Computed values

LDA predicts that K2CdCl4 (space group C2/m) has a calculated smallest direct gap of 3.592 eV.

HSE06+D3 predicts that an ultrathin sheet of Ge2PtS2Te2 (space group C2/m) (1-layer) has a calculated smallest direct gap of 1.730 eV.

PBEsol gives the (100) surface of matlockite-type BaFI (space group P4/nmm) (11.5 Å film) a calculated smallest direct gap of 3.668 eV.

HISS gives β-PtO2 (space group Pnnm) a calculated smallest direct gap of 3.043 eV.

HSE06 predicts that Tl2Cu2ZrS4(010) surface (space group C2/m) (5.6 Å thick film) has a calculated smallest direct gap of 2.138 eV.

HSE06 gives CsLiMgS2 (space group I-4m2) a calculated smallest direct gap of 4.506 eV and a hole mass (harmonic mean over directions) of 1.525 m_e.

PBEsol predicts that B2CS(110) surface (space group I-42d) (7.3 Å thick film) has a calculated smallest direct gap of 0.823 eV.

r2SCAN predicts that MgHg2SeTe2(010) surface (space group Cm) (6.8 Å thick film) has a calculated smallest direct gap of 1.610 eV.

HSE06+D3 predicts that InGa5Se5S (space group Cm) has a calculated smallest direct gap of 1.857 eV.

HISS gives Rb2CaZn2Se4(010) surface (space group C2/m) (8.2 Å thick film) a calculated smallest direct gap of 2.349 eV.

AM05 gives CdInPS (space group R3m) a calculated smallest direct gap of 0.825 eV.

HSE12 predicts that CsKZn2As2(11-20) surface (space group P-3m1) (10.5 Å thick film) has a calculated smallest direct gap of 1.795 eV.

PBEsol predicts that B5P2AsSb2 (space group C2) has a calculated smallest direct gap of 1.697 eV.

r2SCAN predicts that Fr4RbBr5(100) surface (space group Immm) (10.2 Å thick film) has a calculated smallest direct gap of 4.182 eV.

HSE06 gives ordered Hg0.2Zn0.8Te(100) surface (space group I-4m2) (8.7 Å thick film) a calculated smallest direct gap of 2.059 eV.

In the lab, CdI2 (P63mc) shows a smallest direct gap of 3.8 eV (at an unstated temperature, by optical reflectivity, on a single crystal). GLLB-SC gives a sheet of CdI2 (space group P-3m1) (4 layers) a calculated smallest direct gap of 3.822 eV.